First-principles data

[r²SCAN+rVV10] CdHg2MgS4 [Cm] (remark: doubtful: it includes the strain energy of another functional's geometry): formation energy from the elements = -0.75 eV per atom
[r2SCAN meta-GGA] FeC4O4 [Ibam] (remark: doubtful: it includes the strain energy of another functional's geometry): formation energy from the elements = -0.66 eV per atom; vs expt.: Fe3(CO)12 (P21/c): formation enthalpy -1849 kJ/mol, or -0.7098 eV/atom (298 K, high-temperature microcalorimetry)
[DFT (PBEsol)] CdHgZn3S5 [R3m]: formation energy from the elements = -0.63 eV per atom
[r2SCAN meta-GGA] Li2SrI4 [C2/m]: formation energy from the elements = -1.75 eV per atom
[mBEEF] SrSn5 [P6/mmm]: formation energy from the elements = -0.24 eV per atom
[HSE06 hybrid DFT] MoRu3Co2 [P-6m2] (remark: doubtful): formation energy from the elements = 0.11 eV per atom
[DFT-LDA] P2SSe2 [C2/m]: formation energy from the elements = -0.07 eV per atom
[DFT (PBEsol)] SrSnP [P4/nmm]: formation energy from the elements = -0.78 eV per atom
[MACE-MPA-0 (machine-learned potential)] Y2Cu2Te [P-6m2]: formation energy from the elements = -0.71 eV per atom
[SCAN] MgHg2SSe2 [Cmc2_1] (remark: doubtful: it includes the strain energy of another functional's geometry): formation energy from the elements = -0.63 eV per atom
[HSE06 hybrid DFT] Al3Ge [Fm-3m]: formation energy from the elements = 0.22 eV per atom
[r²SCAN+D3(BJ)] Ag2HgSiSTe3 [Cm]: formation energy from the elements = -0.19 eV per atom
[DFT (PBEsol)] Sn2Pb2CGe3 [Pmm2]: formation energy from the elements = 0.53 eV per atom
[DFT-LDA] HfSi2C3 [P3m1]: formation energy from the elements = -0.14 eV per atom
[r2SCAN meta-GGA] MoRh [P4/mmm]: formation energy from the elements = -0.19 eV per atom
[DFT (PBEsol)] MnFe2Ga3 [Cmmm]: formation energy from the elements = -0.11 eV per atom
[PET-OMAD-S (machine-learned potential)] Hf2PdPt5 [I4/mmm]: formation energy from the elements = -1.08 eV per atom
[rMS-RPBEl] V2Cu2C [R-3m]: formation energy from the elements = -0.14 eV per atom
[DFT (PBEsol)] Cu2InGaO4 [P-6m2]: formation energy from the elements = -1.22 eV per atom
[SevenNet-l3i5 (machine-learned potential)] NaAgCdGeO4 [I-4]: formation energy from the elements = -1.26 eV per atom
[HSE06 hybrid DFT] BaLiN [I4mm]: formation energy from the elements = 0.11 eV per atom
[PET-OMat-S (machine-learned potential)] NaAlPH [P6_3mc]: formation energy from the elements = -0.49 eV per atom
[PET-OMat-S (machine-learned potential)] Al3P2As [I-4m2]: formation energy from the elements = -0.57 eV per atom
[MS-PBEl] TiPt2Ge3 [Pm] (remark: doubtful: it includes the strain energy of another functional's geometry): formation energy from the elements = -0.49 eV per atom
[PET-OMat-S+D3(BJ) (machine-learned potential)] Sc3Br2ClI6 [Cm]: formation energy from the elements = -1.54 eV per atom
[r2SCAN meta-GGA] K3Rh3TeSe5 [Cm]: formation energy from the elements = -0.84 eV per atom
[r²SCAN+rVV10] ordered Mg0.25Zn0.75Se [R3m] (remark: doubtful: it includes the strain energy of another functional's geometry): formation energy from the elements = -0.97 eV per atom
[r2SCAN meta-GGA] NbNiCuIn [F-43m]: formation energy from the elements = -0.08 eV per atom
[DFT-LDA] Au2N2C2SO [Pm] (remark: doubtful: it relaxed to a cell whose proportions differ from the given one's by over 8%): formation energy from the elements = 0.07 eV per atom
[optPBE-vdW] KLiSe [Pnma]: formation energy from the elements = -1.27 eV per atom
[MS2] PdIn [P63/mmc] (remark: doubtful: it includes the strain energy of another functional's geometry): formation energy from the elements = -0.44 eV per atom; vs expt.: PdIn (Pm-3m): formation enthalpy -122.8 kJ/mol (powder, 320 K, liquid-tin solution calorimetry)
[r2SCAN meta-GGA] CuPbSb [P2_13]: formation energy from the elements = 0.12 eV per atom